Computed values

Q: What does HSE06 give for Rb$_2$NaGaO$_3$ (C2/m, #12)?
A: The calculated least direct gap is 4.26 eV and the calculated band gap with spin-orbit coupling is 4.26 eV.

Q: What does r2SCAN+rVV10 give for CsScCl2F2 (P4/mmm)?
A: The calculated least direct gap is 4.89 eV.

Task: estimate the HSE06 result for Hf1 O7 Si2 Sr1 (C2, No. 5).
Answer: calculated least direct gap 6.86 eV, calculated band gap with spin-orbit coupling 6.86 eV and calculated least direct gap with spin-orbit coupling 6.86 eV

Task: estimate the r2SCAN+rVV10 result for CsK$_2$BAs$_2$ (C2/c, #15).
Answer: calculated least direct gap 2.23 eV

Q: What does GW (G0W0 from r2SCAN) give for MgTa$_2$O$_6$ (P321, #150)?
A: The calculated least direct gap is 5.60 eV, the quasiparticle weight at valence top is 0.76, the quasiparticle weight at conduction bottom is 0.81, the calculated band gap with spin-orbit coupling is 5.49 eV and the calculated least direct gap with spin-orbit coupling is 5.58 eV.
In experiments on MgTa2O6 (P42/mnm), the optical gap is 4.28 eV (at an unstated temperature, from the absorption edge in transmission, on a single crystal) and the band gap is 4.28 eV (absorption edge in optical transmission).

Task: estimate the HSE06 result for KCuPaS$_3$ (Cmcm, #63).
Answer: calculated least direct gap 2.11 eV

Task: estimate the HSE06 result for zircon-type ScPO4 (I41/amd).
Answer: calculated least direct gap 6.99 eV and calculated band gap with spin-orbit coupling 6.70 eV
In the lab, it shows a band gap of 7.2 eV.

Task: estimate the HSE06 result for Sr2PdO3 (Immm).
Answer: calculated least direct gap 2.29 eV and calculated band gap with spin-orbit coupling 2.03 eV